| compound | space group | case | functional | remark | calculated VBM–CBM gap [eV] | expt. |
|---|---|---|---|---|---|---|
| tetragonal Y3ScAl4 | No. 123 | (110) surface plane, 4.9 Å film | DFT (PBEsol) | - | 0.0 | - |
| AlB2As2Sb | P3m1 | - | HSE06 hybrid DFT | - | 1.0 | - |
| Mg2CoBr6 | P-31m | - | HSE06 hybrid DFT | - | 3.7 | - |
| trigonal Ni2Au3CuSn6 | No. 162 | (11-20) surface plane, 3.6 Å film | HSE12 | - | 0.0 | - |
| tetragonal DyNiSb2 | No. 129 | - | DFT (PBEsol) | - | 0.0 | - |
| monoclinic ordered Mg0.25Zn0.75O | No. 12 | (001) surface plane, 11.1 Å film | r2SCAN meta-GGA | - | 2.1 | Mg0.25Zn0.75O (alloy, P63mc): band gap 3.83 eV (film, optical absorption) |
| triclinic In2AlAsSb2 | No. 1 | - | DFT (PBEsol) | doubtful: the gap is so narrow that the bands may be crossed or inverted | 0.1 | - |
| ZrTaSnSe6 | Cm | - | rVV10 | - | 0.0 | - |